Computed values

PBEsol predicts that a (100)-oriented film of CsK2Au2 (about 10 Å thick (on the ordered crystal's own axes)) has a density of states within about 0.2 eV of the Fermi level of 0.494 states/eV per atom.
HSE06 predicts that Zr6Ti12O in R-3m has a density of states within about 0.4 eV of the Fermi level of 0.689 states/eV per atom.
LDA predicts that Ta2Mo2CN in P-3m1 (remark: doubtful: it includes the strain energy of another functional's geometry) has a formation energy of -0.51 eV/atom.
r²SCAN predicts that the (110) HfZrCoNi surface in Amm2 (7.6 Å film) has a work function of 4.03 eV.
HSE06 gives the (110) CeSi2 surface in I41/amd (10.0 Å film) (remark: doubtful: it includes the strain energy of another functional's geometry) a surface energy of 0.94 J/m2.
PBEsol predicts that the (010) surface of Y2CrMnO6 in P21/c (5.6 Å film) (remark: not the ground state) has a net magnetic moment of 0.70 μB/atom.
rev-vdW-DF2 predicts that Hf2TiGe2 in C2/m has a density of states within about 0.4 eV of the Fermi level of 0.691 states/eV per atom.
HSE06+D3(BJ) gives Sn5S8Se2 in C2/m (remark: doubtful: it includes the strain energy of another functional's geometry) a formation energy of -0.58 eV/atom.
HSE06 predicts that W substituting for Sc in ScNbC2 in P63/mmc (1 in 8) has a substitution energy of 0.56 eV.
PET-OMat-S (machine-learned potential) predicts that a neutral Cl vacancy (V_Cl) (site 3 of 3) in TlZnCl3 in Cc (30-atom cell, from the pure elements) has a formation energy of 3.69 eV.
vdW-DF3-opt2 predicts that Bi substituting for Ti (site 2 of 2) in D024 TiPd3 in P63/mmc (1 in 12) (remark: doubtful: it includes the strain energy of another functional's geometry) has a substitution energy of 2.07 eV.
HSE06 gives the (100) surface of NaFeF3 in Pnma (8.5 Å film) a net magnetic moment of 0.80 μB/atom.
PBEsol+DMFT gives MgLa2FeSeS5 in P1 a largest lasting moment of a d shell in the paramagnet of 1.473 μB, a largest instantaneous moment of a d shell of 1.995 μB and a mass enhancement of the quasiparticles of 2.984.
PBEsol predicts that the (11-20) Sr6Pt2Au surface in P-31m (14.8 Å film) has a work function of 2.62 eV.
r²SCAN predicts that B11 TiAu in P4/nmm has a density of states within about 0.4 eV of the Fermi level of 0.529 states/eV per atom.
PET-OMat-S (machine-learned potential) gives the (001) surface of TiNi4P2 in P42/mnm (7.0 Å film) a surface energy of 1.90 J/m2.
r²SCAN gives EuTl3 in Pm-3m a density of states within about 0.2 eV of the Fermi level of 0.714 states/eV per atom, a mean Fermi velocity of 6.527 10⁵ m/s, a spin polarisation near the Fermi level of 23.45 % and a largest spin moment on one atom of 6.532 μB.
SevenNet-l3i5 (machine-learned potential) gives the (010) W2GeSi3 surface in Immm (11.9 Å film) a surface energy of 1.48 J/m2.
PBEsol gives the (11-20) FeCo2Ni4 surface in R3m (3.7 Å film) a work function of 4.56 eV.
r2SCAN+D3(BJ)-ATM gives Sb at the Se position (Sb_Se) (site 4 of 7) in Ga5Al3TeSe7 in P3m1 (3.57% Sb) (remark: doubtful: the moment doesn't fit the electron count, so bands are partly filled on this k-mesh) a net spin moment of the cell of 0.870 μB and a largest spin moment on one atom of 0.119 μB.
optPBE-vdW predicts that the (110) ScInZnSe3 surface in Cmcm (11.2 Å film) has an ionization energy of 5.42 eV.
r2SCAN+D4 predicts that RbK4CuSb2 in R-3m has a formation energy of -0.46 eV/atom.
HISS gives Ir2InO6 in P-31m a calculated band gap of 0.00 eV.
r²SCAN predicts that the (100) SrAu5Ga surface in I-4m2 (10.7 Å film) has a surface energy of 0.85 J/m2.
r2SCAN+rVV10 predicts that Sn2Si5Ge7 in I-4m2 has a calculated widest gap near the Fermi level of 0.281 eV and a calculated gap between filled and empty levels of 0.281 eV.
r²SCAN gives the (100) surface of Nb2WMo6 in C2/m (18.2 Å film) a surface energy of 3.24 J/m2.
r2SCAN+SOC predicts that the (010) Sc3In2Se6 surface in C2/m (5.8 Å film) has a work function of 5.12 eV.
Experimentally, Sr4Fe4O11 (Cmmm) has an ordered moment of 3.55 μB (for Fe, the largest, as the other Fe site stays paramagnetic). PBEsol gives Sr4Fe4O11 in Cmmm (remark: not the ground state) a density of states within about 0.4 eV of the Fermi level of 0.403 states/eV per atom, a spin polarisation near the Fermi level of -38.49 % and a largest spin moment on one atom of 2.797 μB.
HSE06+D3(BJ) predicts that Te at the Se position (Te_Se) in Sb3Se2 in R-3m (1 in 14) has a density of states within about 0.4 eV of the Fermi level of 0.416 states/eV per atom.
r²SCAN gives the (100) Cs2MgSnTe4 surface in I-42m (9.0 Å film) a surface energy of 0.18 J/m2.
optPBE-vdW predicts that the (010) NbRh surface in P21/m (13.6 Å film) has a work function of 4.69 eV.
PBEsol gives Cd at the Ti position (Cd_Ti) in Ti2Ag in I4/mmm (1 in 18) a density of states within about 0.4 eV of the Fermi level of 0.795 states/eV per atom.